Q: What does HSE06+D3(BJ) give for a Sn_As center in AlAs [I-4m2, #119] (under +1.5% of biaxial strain in the (001) plane, 1 in 27)?
A: The computed largest gap near EF is 1.189 eV.
Experimentally, undoped AlAs (F-43m) has a band gap of 2.17 eV (298 K).

Q: What does r2SCAN+D3(BJ) give for a Se_I center in CdI2-type MgI2 (1 in 18)?
A: The computed largest gap near EF is 3.336 eV and the computed E_LUMO − E_HOMO is 0.809 eV.

Task: estimate the AM05 result for HgAl2Se4 [C2] (under +3% of biaxial strain in the (110) plane).
Answer: computed largest gap near EF 1.317 eV and computed E_LUMO − E_HOMO 1.317 eV

Q: What does mBJ give for an In_Ge center (next to 2 Ge and 2 Si) in ordered Ge0.4Si0.6 [P-1, #2] (1 in 16)?
A: The computed largest gap near EF is 0.939 eV and the computed E_LUMO − E_HOMO is 0.000 eV.

Q: What does PBEsol give for O substituting for N (site 4 of 8) in Ge3Si3N8 [Pm] (12.5% O)?
A: The computed largest gap near EF is 0.947 eV and the computed E_LUMO − E_HOMO is 0.057 eV.

Task: estimate the HSE06@PBE result for a V_O[0] center (next to 1 Ge and 2 Sn) in ordered Sn0.5Ge0.5O2 [Cmmm, #65] (24-atom cell).
Answer: computed largest gap near EF 2.467 eV and computed E_LUMO − E_HOMO 2.467 eV

Q: What does optB88-vdW give for a P_Si center in 2H-SiC (under -0.75% of biaxial strain in the (0001) plane, 1 in 18)?
A: The computed largest gap near EF is 2.316 eV and the computed E_LUMO − E_HOMO is 0.000 eV.
In experiments on undoped SiC (2H, P63mc), the band gap is 3.3 eV.

Q: What does PBE give for a H_i[0] center in diamond (C) (32-atom cell)?
A: The computed largest gap near EF is 1.180 eV and the computed E_LUMO − E_HOMO is 0.175 eV.
Measurements on undoped C (diamond, Fd-3m) find a band gap of 5.5 eV.

Task: estimate the PBE result for an As_Tl[0] center in Tl3AsSe3 [R3m, #160] (28-atom cell).
Answer: computed largest gap near EF 0.447 eV and computed E_LUMO − E_HOMO 0.170 eV
Experiment gives undoped Tl3AsSe3 (R3m) a band gap of 1.3 eV.

Task: estimate the PBE result for MgZn2O3 [P21].
Answer: computed largest gap near EF 1.355 eV and computed E_LUMO − E_HOMO 1.355 eV
When MgZn2O3 (alloy, P63mc) is measured, the band gap is 3.99 eV (film, optical transmission).

Task: estimate the AM05 result for a Si_i[0] center in ordered Ge0.75Si0.25 [R3m, #160] (28-atom cell).
Answer: computed largest gap near EF 0.275 eV and computed E_LUMO − E_HOMO 0.000 eV

Q: What does HSE06@PBE give for a Si_Ge[0] center in Mg2GeSiN4 [Pc, #7] (32-atom cell)?
A: The computed largest gap near EF is 5.036 eV and the computed E_LUMO − E_HOMO is 5.036 eV.

Task: estimate the AM05 result for a V_Mg[0] center (site 4 of 8) in ordered MgS0.875Se0.125 [P3m1, #156] (48-atom cell).
Answer: computed largest gap near EF 2.762 eV and computed E_LUMO − E_HOMO 0.000 eV

Task: estimate the HSE06 result for TaSbO5 [Pm, #6].
Answer: computed largest gap near EF 3.024 eV and computed E_LUMO − E_HOMO 3.024 eV

Q: What does HSE06@PBE give for Zr3Hf3N4O6 [Cm, #8]?
A: The computed largest gap near EF is 4.316 eV and the computed E_LUMO − E_HOMO is 4.316 eV.

Q: What does HSEsol give for Cl substituting for O (site 1 of 4) in AlTaO4 [C2/m] (1 in 24)?
A: The computed largest gap near EF is 4.256 eV, the computed E_LUMO − E_HOMO is 0.748 eV, the total spin magnetic moment of the cell is 1 μ_B and the highest spin moment of any atom is 0.191 μ_B.